compound  symmetry  system  theory  result  experimental value
MnFeP2O6  No. 8  using the MnFeAs2O6 cell parameters  DFT (PBE)  theoretical bandgap 0.00 eV  -
HfTi7Si8  No. 8  -0.8% [010] uniaxial strain  PET-OMat-S (machine-learned potential)  mean atomic volume 15.2 Å³ per atom  -
In4PAs3  P3m1  -  DFT (PBE)  B_0 51 GPa  -
Tl3NbS2Se2  Fmm2  -1.2% biaxial strain in the (001) plane  PET-MAD-S 1.6 (machine-learned potential)  E_strain 1.304 meV per atom; average of the two in-plane principal stresses (tension taken as positive) -0.590 GPa  -
TiSnS4  -  atomically thin sheet  WC  theoretical bandgap 0.00 eV  -
SnSi3Ge4  No. 121  +2.4% [001]/[110] shear strain  DFT (PBEsol)  lowest optical phonon frequency at Γ (imaginary shown as negative) 75.33 cm^-1  -
Mg7ZnO8  Cmmm  -1.5% uniaxial strain along [100]  DFT-LDA  electron effective mass 0.36 m₀  -
W2MoGeSi5  No. 8  +1% biaxial strain parallel to (100)  MACE-MPA-0 (machine-learned potential)  E_strain 4.887 meV per atom; average of the two in-plane principal stresses (tension taken as positive) 5.561 GPa  -
WNb3S7Se  P3m1  at 3 GPa  GFN1-xTB (tight binding)  mean atomic volume 15.9 Å³ per atom  -
Ge2Si  No. 156  -  r2SCAN meta-GGA  lattice parameter a 3.951 Å; cell length c 9.674 Å; ρ 4.402 g/cm^3; avg. NN distance r_NN 2.408 Å  -
CuPt-ordered InGaP2  No. 160  -  PET-OMat-S (machine-learned potential)  lowest optical phonon frequency at Γ (imaginary shown as negative) 56.65 cm^-1  -
α-GeTe  R3m  +0.8% biaxial strain in the (11-20) plane  DFT (PBEsol)  mean atomic volume 26.6 Å³ per atom  unstrained GeTe (Fm-3m): volume = 27.27 Å³/atom (diffraction)